Computed values

FeCdIn5 [No. 40] was studied in PET-OMat-S (machine-learned potential), where its volume equals 22.8 Å³ per atom.
Within GAM, Ga2Sb4N3P3 [P3m1] is found to have a volume of 22.4 Å³ per atom.
Within r2SCAN meta-GGA, Mg2Sn2PAs3 [Cc] is found to have a volume of 27.0 Å³ per atom.
Within HSE06 hybrid DFT, YNb2Al4 [No. 139] is found to have a volume of 18.5 Å³ per atom.
Within PET-OMAD-S (machine-learned potential), bcc Sr (under biaxial strain of -1.5% in the (111) plane) is found to have a volume of 49.5 Å³ per atom. In the lab, unstrained Sr (Fm-3m) shows a volume of 56.32 Å³/atom (diffraction).
ordered HfGa0.5Al1.5 [No. 166] was studied in AM05, where its volume equals 16.7 Å³ per atom.
Within DFT (PBEsol), CdF2 [Pnma] (+1% biaxial strain in the (010) plane) is found to have a volume of 12.2 Å³ per atom. In experiments on unstrained CdF2 (Fm-3m), the volume is 13.03 Å³/atom (diffraction).
Within DFT (PBEsol), ordered Mg0.25Cd0.25Hg0.5Se [No. 156] (P3m1 configuration, 10% heteroatomic pairs) is found to have a volume of 28.1 Å³ per atom.
Within DFT (PBEsol), ordered Si1.5Ge0.5C [No. 36] (+0.5% uniaxial deformation along [100]) is found to have a volume of 13.3 Å³ per atom.
Within MACE-MPA-0 (machine-learned potential), Fe5PtPdNi [No. 38] is found to have a volume of 12.9 Å³ per atom.
ordered Y2Si2.5Ge0.5 [No. 12] (+1% uniaxial deformation along [001]) was studied in MACE-MPA-0 (machine-learned potential), where its volume equals 20.5 Å³ per atom.
Within r2SCAN meta-GGA, Zr3HfCN3 [P4/mmm] is found to have a volume of 12.2 Å³ per atom.
Within SevenNet-l3i5 (machine-learned potential), Ag8Co [I4/mmm] (remark: not the ground state) is found to have a volume of 17.4 Å³ per atom.
Within r²SCAN+D3(BJ)-ATM, C9H6FNO3Se [P-1] is found to have a volume of 10.8 Å³ per atom.
BaZnSb2 [No. 129] was studied in DFT (PBEsol), where its volume equals 28.9 Å³ per atom.
Pd5NiGe4 [Pm] (-1.5% uniaxial strain along [100]) was studied in HSE12s, where its volume equals 15.2 Å³ per atom.
IrPt2PdSi4 [Pm] (-1% biaxial strain in the (010) plane) was studied in PET-OMAD-S (machine-learned potential), where its volume equals 14.5 Å³ per atom.
Within GFN1-xTB (tight binding), 24R-SiC is found to have a volume of 11.3 Å³ per atom. When SiC (R3m) is measured, the volume is 10.37 Å³/atom (24-layer polytype, diffraction).
Within HSE06 hybrid DFT, CuAuSn [I4/mmm] (+1.2% uniaxial strain along [100]) is found to have a volume of 18.3 Å³ per atom.
MgAu5Zn2 [No. 139] was studied in PET-MAD-S 1.6 (machine-learned potential), where its volume equals 16.6 Å³ per atom.
Mn2B [No. 140] was studied in DFT (PBEsol), where its volume equals 8.5 Å³ per atom. When Mn2B (I4/mcm) is measured, the volume is 9.29 Å³/atom (diffraction).
Within PET-OMAD-S (machine-learned potential), Ru2PtPdNi4 [No. 25] (under biaxial strain of -1% in the (010) plane) is found to have a volume of 12.2 Å³ per atom.
Sc2FeRu3C2P2 [No. 8] (under biaxial strain of -0.8% in the (100) plane) was studied in DFT (PBEsol), where its volume equals 12.9 Å³ per atom.
Within PET-OMat-S (machine-learned potential), Er2SbSe [No. 166] is found to have a volume of 26.2 Å³ per atom.
Within DFT (PBEsol), ordered SrPd2As1.5Sb0.5 [No. 115] is found to have a volume of 20.3 Å³ per atom.
Mo3Rh [No. 223] (under biaxial strain of +0.75% in the (110) plane) was studied in BEEF-vdW, where its volume equals 15.7 Å³ per atom.
CdPbAsSb [I212121] was studied in PET-OMat-S (machine-learned potential), where its volume equals 34.5 Å³ per atom.
Within Stillinger-Weber (force field), ordered Cd0.6Hg0.4S [No. 44] (under biaxial strain of +0.75% in the (001) plane) is found to have a volume of 25.2 Å³ per atom.
Within r2SCAN meta-GGA, Ni3Au2AgIn2 [No. 38] is found to have a volume of 15.6 Å³ per atom.
Within DFT (PBEsol), ordered Ga1.5Al0.5NAs [No. 6] is found to have a volume of 16.1 Å³ per atom.
Within WC, MnPtNi2N [P4/mmm] (spins parallel) is found to have a volume of 11.1 Å³ per atom.
Within DFT (PBEsol), Au2In2Sb [P3m1] is found to have a volume of 23.8 Å³ per atom.